{"formula": "LiBeAs", "sg": "No. 129", "xc": "r2SCANh", "remark": "without LO-TO splitting", "highest-frequency Γ mode without LO–TO splitting [cm⁻¹]": 575}
{"formula": "SrY2O4 (strontium yttrium oxide)", "sg": "No. 62", "xc": "DFT (r2SCAN)", "calculated smallest direct gap [eV]": 4.30, "measured": "band gap = 6.1 eV (vacuum-ultraviolet reflectance)"}
{"formula": "HgSnAs2", "sg": "No. 122", "xc": "Boltzmann equation in r2SCAN+rVV10", "fraction of the phonon thermal conductivity carried by interband tunneling at 300 K (r2SCAN BTE) [%]": 8.10, "mean phonon Γ/ω at 300 K (r2SCAN BTE) [%]": 2.63}
{"formula": "YFe2Al10", "sg": "No. 63", "case": "(010) facet, non-spin-polarized", "xc": "DFT-LDA", "workfunction [eV]": 4.61}
{"formula": "PbFCl-type zirconium oxysulfide", "xc": "r2SCAN+rVV10", "cell volume per atom [Å3/atom]": 13.7, "measured": "ZrOS (P213): volume = 15.40 Å³/atom (diffraction)"}
{"formula": "AlTe", "sg": "P-6m2", "xc": "DD-r2SCANH with spin-orbit coupling", "offset of the lowest direct gap above the band gap computed with DD-r²SCANH [eV]": 0.93}
{"formula": "Ca3Rh2Bi3", "sg": "No. 123", "xc": "r2SCAN+rVV10", "calculated density [g/cm^3]": 7.49, "ΔE vs. competing phases [meV atom⁻¹]": 32, "cohesive energy [eV atom⁻¹]": 3.96, "density of states at the Fermi level [per eV per atom]": 0.48}
{"formula": "Sr2GeSe2S2", "sg": "No. 40", "xc": "TASK", "calculated TASK lowest direct band gap minus fundamental band gap [eV]": 0.00}
{"formula": "Ca4AsCl5", "sg": "No. 12", "xc": "r2SCANh", "calculated smallest direct gap [eV]": 2.67, "calculated band gap including spin-orbit coupling [eV]": 2.63, "calculated density [g/cm^3]": 2.43, "ΔE vs. competing phases [meV atom⁻¹]": 17}
{"formula": "Ti3NbC4", "sg": "Cmmm", "xc": "DFT (r2SCAN)", "r2SCAN resistivity of a square wire of width 8 nm at 300 K, including any spin-orbit correction [μΩ·cm]": 22.3, "electron transport relaxation time τ_tr at 300 K (Drude model, r2SCAN, incl. any SOC correction) [fs]": 11.7, "ρ_ph(77 K) from Ziman's formula (r2SCAN, with any SOC correction) [μΩ·cm]": 0.88, "ħω_p (r2SCAN, incl. any SOC correction) [eV]": 5.18, "phonon-limited TCR at 300 K (r2SCAN, including any SOC correction) [% per K]": 0.503, "ratio of the resistivity along the least conductive direction to that along the most conductive": 1.04}
{"formula": "Nd3PS2", "sg": "Immm", "xc": "DFT (r2SCAN)", "cell volume per atom [Å3/atom]": 24.5}
{"formula": "Pb3Bi2Se6", "sg": "No. 166", "case": "scheme: MBD-FI, parts: layers", "xc": "the tool for HSE06 with many-body dispersion", "exfoliation energy (HSE06, no vdW correction) [meV Å⁻²]": -3.3}